Simulation summary

Calculations on Al3 N2 P1 (space group I-4m2, tetragonal) with N12 yield an average volume per atom of 13 A^3/atom.
With SevenNet-0 (machine-learned potential), we obtain for Li2CdGeS3Se (space group Cm) an average volume per atom of 23 A^3/atom.
Calculations on Au2ZnSnTe4 (space group I-42m) with PET-OMat-S (machine-learned potential) yield an average volume per atom of 33 A^3/atom.
With PET-OMat-S (machine-learned potential), we obtain for Hf1 In1 Pt1 Rh1 (space group I-4m2, tetragonal) an average volume per atom of 17 A^3/atom.
With HSE06, we obtain for Li2 Mg1 Sn1 Te4 (space group I-4, tetragonal) (under 3 GPa) a calculated energy gap of 1.9 eV.
With BLYP, we obtain for ordered Mg<sub>0.25</sub>Cd<sub>0.25</sub>Zn<sub>0.5</sub>Se<sub>0.5</sub>S<sub>0.5</sub> (space group C2, monoclinic) an E<sub>f</sub> of -1.0 eV per atom.
Calculations on ordered Sc<sub>0.4</sub>In<sub>0.2</sub>Ga<sub>0.4</sub>N (space group C2/m, monoclinic) with PBEsol yield a bulk modulus K of 201 GPa.
With PBEsol, we obtain for Zr5Ta (space group P-62m) an average volume per atom of 22 A^3/atom.
Calculations on Li1 S1 Sb1 (space group P2<sub>1</sub>/m, monoclinic) with rSCAN (remark: doubtful: it includes the strain energy of another functional's geometry) yield an E<sub>f</sub> of -0.8 eV per atom.
Calculations on Heusler ZrAu<sub>2</sub>In (space group Fm-3m, cubic) with HSE06 (remark: doubtful) yield an average v<sub>F</sub> of 8.937 10⁵ m/s.
With MACE-MPA-0 (machine-learned potential), we obtain for S2 Sc3 Se2 (space group C2/m, monoclinic) (ε<sub>biax</sub> = +1% in the (001) plane) an energy difference ΔE with respect to the unstrained lattice of 1.822 meV/atom and an average in-plane stress (tensile positive) of 1.336 GPa.
Calculations on MgBi2O6 (space group P42/mnm) (+2% uniaxial strain along [001]) with PBEsol yield an average volume per atom of 13 A^3/atom.
With HSE06, we obtain for Ba2 Ge2 Rh1 Ru1 (space group P-4m2, tetragonal) (+1% strain applied along the [100] axis) a lowest Γ-point phonon frequency excluding acoustic modes (imaginary reported as negative) of 63.81 1/cm.
With HSE12, we obtain for Al1 Cd1 Ga1 S1 Se3 (space group P1, triclinic) a CBM effective mass of 0.21 m₀.
With HSE06, we obtain for Fe1 H1 O2 (space group P1, triclinic) a calculated energy gap of 3.4 eV.
Calculations on ordered Al<sub>2</sub>Se<sub>1.5</sub>S<sub>1.5</sub> (space group Cm, monoclinic) with r²SCAN+D3(BJ) (remark: doubtful) yield a CBM effective mass of 0.41 m₀.
With LDA, we obtain for lanthanum diselenide (LaSe<sub>2</sub>) (space group C2/m, monoclinic) a lowest Γ-point phonon frequency excluding acoustic modes (imaginary reported as negative) of 54.74 1/cm.
With HSE06, we obtain for Hf1 Mg1 N2 (space group I4<sub>1</sub>/amd, tetragonal) a calculated energy gap of 1.8 eV.
With r²SCAN, we obtain for Ge1 Ir2 Zn1 (space group Fm-3m, cubic) (cell parameters taken from Ni<sub>2</sub>ZnGe) a resistivity ρ at 300 K of 7 μΩ·cm.
Calculations on As1 B4 N1 P2 (space group Cm, monoclinic) with N12 yield a harmonic mean of the directional hole effective masses of 0.272 m₀.
Calculations on Bi1 Ge1 Se1 Te2 (space group C2, monoclinic) (ε<sub>biax</sub> = -0.5% in the (001) plane) with r²SCAN+D3(BJ) yield an average volume per atom of 32 A^3/atom.
Calculations on ordered TaW<sub>0.5</sub>Mo<sub>0.5</sub> (space group P4/mmm, tetragonal) with EAM (force field) yield a single-crystal elastic constant C44 of 108.7 GPa, a Hill-averaged Poisson ratio of 0.318, a polycrystalline P-wave velocity of 4.727 km/s, a transverse sound velocity v<sub>t</sub> of the polycrystalline aggregate of 2.440 km/s and an elastic Debye temperature θ<sub>D</sub> of 317.9 K.
Calculations on Heusler Co2FeIn (space group Fm-3m) with SCAN yield a mean density of states in a window of roughly ±0.2 eV centred on E<sub>F</sub> of 0.766 states/eV per atom, an average v<sub>F</sub> of 3.437 10⁵ m/s, an electron spin polarization in an energy window around E<sub>F</sub> of -55.14 % and a largest local spin magnetic moment μ<sub>spin</sub> of 3.008 Bohr magnetons.
Calculations on WNi3 (space group Pm-3n) with MS2 yield a mean density of states in a window of roughly ±0.2 eV centred on E<sub>F</sub> of 0.294 states/eV per atom.
Calculations on ordered Ba<sub>0.5</sub>Ca<sub>0.5</sub>Ga<sub>2</sub>O<sub>4</sub> (space group Imm2, orthorhombic) (under 20 GPa) with r²SCAN+D3(BJ)-ATM yield a calculated energy gap of 4.2 eV.
With MACE-MPA-0 (machine-learned potential), we obtain for Cl2 I1 Na1 (space group C2/c, monoclinic) (ε<sub>biax</sub> = +1% in the (001) plane) an average volume per atom of 34 A^3/atom.
Calculations on yttrium orthoaluminate (YAlO<sub>3</sub>) (space group Pmc2<sub>1</sub>, orthorhombic) with PBEsol yield an elastic Debye temperature θ<sub>D</sub> of 596.3 K.
With HSE06, we obtain for Cd1 Sn1 Te4 Zn2 (space group I-4, tetragonal) (+0.75% strain applied along the [001] axis) a mean ε<sub>trans</sub> of -0.286 %.
In experiments on Ga0.5Al0.5N (alloy, P63mc), the electron mobility is 33.6 cm²/(V s) (film, doped, 1.4e+18 carriers per cm³, 295 K, Hall mobility, van der Pauw Hall effect). With PBEsol on HSE06 bands + SOC, we obtain for ordered Ga<sub>0.5</sub>Al<sub>0.5</sub>N (space group R-3m, rhombohedral) (+3% [0001]/[1-100] shear strain) an electron mobility (directional average, 300 K) of 525.1 cm2/V·s.
With PBEsol+SOC, we obtain for Al1 Co3 Ga1 Sr1 (space group P6<sub>3</sub>/mmc, hexagonal) a mean density of states in a window of roughly ±0.4 eV centred on E<sub>F</sub> of 1.199 states/eV per atom, a largest local spin magnetic moment μ<sub>spin</sub> of 0.793 Bohr magnetons and a maximum on-site orbital magnetic moment (absolute value) of 0.090 Bohr magnetons.
With rVV10, we obtain for ordered In<sub>0.5</sub>Ga<sub>0.5</sub>Se<sub>0.75</sub>Te<sub>0.25</sub> (space group R3m, rhombohedral) an E<sub>f</sub> of -0.4 eV per atom.
In the lab, unstrained CuAlO2 (R-3m) shows a volume of 10.04 Å³/atom (diffraction). Calculations on 3R-cuprous aluminate (ε<sub>biax</sub> = -1% in the (11-20) plane) with PET-MAD-S 1.6 (machine-learned potential) yield an average volume per atom of 10 A^3/atom.